DFT results

| formula | symmetry | system | functional | remark | result | lab value |
|---|---|---|---|---|---|---|
| B3 magnesium sulfide | - | - | PBE | - | polycrystalline shear modulus in the Voigt-Reuss-Hill approximation 19.79 GPa; aggregate Young's modulus Y (VRH) 53.07 GPa; elastic stiffness c11 69.94 GPa; elastic stiffness c12 48.33 GPa; elastic stiffness c44 29.66 GPa | - |
| tetragonal Sr₂HfRuO₆ | I4/m | - | r2SCAN | - | density of states N(E) averaged over approximately EF ± 0.2 eV 0.266 states/eV per atom; spin polarization around the Fermi energy -100 %; max. atomic spin moment ms 1.477 μ_B | - |
| rhombohedral BiSbS₃ | R3m | - | PBE+D3 | - | V/N 25.2 Å³/atom | - |
| rhombohedral Mg₂SnGeO₆ | R3 | - | HSE06@PBE | - | calculated direct gap Eg,dir 4.724 eV | - |
| cubic Mg₂FeH₆ (magnesium iron hydride) | Fm-3m | - | PBE | without LO-TO splitting | highest-frequency Γ mode without LO–TO splitting 1915 1/cm | highest zone-centre phonon = 1873 cm⁻¹ (Raman and inelastic neutron scattering) |
| tetragonal Ca₂TiCrO₆ | P4/mmm | external pressure of 12 GPa | PBEsol | - | calculated electronic band gap 0.00 eV | - |
| cubic NbMnCoIn | F-43m | - | SevenNet-l3i5 (machine-learned potential) | - | polycrystalline longitudinal elastic wave velocity vl 4.451 km/s; transverse acoustic velocity vT in polycrystalline form 1.706 km/s; θD from elastic constants 234.9 K | - |
| monoclinic RuPtInSb | Cm | ε_biax = +2.4% in the (001) plane, all other strains zero | PBEsol | - | calculated electronic band gap 0.00 eV | - |
| SiGe | R-3m | - | GFN1-xTB (tight binding) | - | lowest zone-center optical phonon frequency (negative if imaginary) 69.31 1/cm | - |
| monoclinic Zr₃CN₂ | C2/m | - | optB88-vdW | - | V/N 12.6 Å³/atom | - |
| delta-tungsten carbide | - | external pressure of 8 GPa | PBE | - | relative volume change -1.969 % | - |
| rhombohedral AlScCl₆ | R3 | - | PBE+D3(BJ) | doubtful | electron band mass 2.19 m_e | - |
| cubic AlCo | Pm-3m | using the SiCo cell parameters | MACE-MPA-0 (machine-learned potential) | - | polycrystalline shear modulus in the Voigt-Reuss-Hill approximation 158.7 GPa; aggregate Young's modulus Y (VRH) 403.7 GPa; elastic stiffness c11 447.8 GPa; elastic stiffness c12 218.8 GPa; elastic stiffness c44 197.5 GPa; Voigt-Reuss-Hill Poisson ratio ν_VRH 0.272 | unstrained AlCo (B2, Pm-3m): Young's modulus = 294 GPa |
| monoclinic Ga₂AlSb₃ | C2/m | +2% isotropic strain within the (001) plane | PBEsol | - | V/N 23.3 Å³/atom | - |
| orthorhombic RuFe₄ | Fmmm | - | PBEsol | - | first-shell Fe bond distance (max.) 2.950 angstrom | - |
| tetragonal Sr₃Zr₂SnO₉ | P4/mmm | - | MACE-MPA-0 (machine-learned potential) | - | lowest zone-center optical phonon frequency (negative if imaginary) -60.16 1/cm | - |
| Ge₃Si₃P₄As₂ | - | free-standing 2D crystal, +2% in-plane biaxial strain | HSE06@PBE | - | calculated electronic band gap 2.23 eV | - |
| tetragonal Ag₂CuAl | P4/mmm | external pressure of 16 GPa | EAM (force field) | - | lowest zone-center optical phonon frequency (negative if imaginary) 128.6 1/cm | - |
| orthorhombic BaSrTi₂O₆ (BST50) | Amm2 | - | PBEsol | - | lowest zone-center optical phonon frequency (negative if imaginary) -50.86 1/cm; average high-frequency dielectric constant 6.172; direction-averaged n(0) 2.484 | Ba0.5Sr0.5TiO3 (alloy, Pm-3m): electronic permittivity = 5.48 (298 K, square of refractive index, film deposited at 50% OMR, refractive index squared), refractive index = 2.45 (film, at 470 nm, 298 K) |
| tetragonal LuOI (lutetium oxyiodide) | P4/nmm | -1% isotropic strain within the (001) plane | PBE+D3(BJ) | - | static k value 13.5 | - |
| SnI2 | - | sheet | PBE | - | electron affinity χ 3.70 eV | - |
| Li4AgFeO4 | Aea2 | - | PBE+U | - | ΔEf -1.72 eV atom⁻¹ | - |
| monoclinic TaNbCN | Cm | uniaxial [100] strain of -1.2% | PBE | - | a 7.650 angstrom; b-axis lattice constant 3.012 angstrom; cell length c 5.183 angstrom; density 11.13 g cm⁻³; average nearest-neighbour interatomic distance 2.215 angstrom; shortest Nb–neighbor distance in the first coordination shell 2.228 angstrom | - |
| rhombohedral BaTi₂HfO₆ | R32 | external pressure of 6 GPa | PBE | - | density of states N(E) averaged over approximately EF ± 0.2 eV 0.406 states/eV per atom; spin polarization around the Fermi energy 37.44 %; max. atomic spin moment ms 0.489 μ_B | - |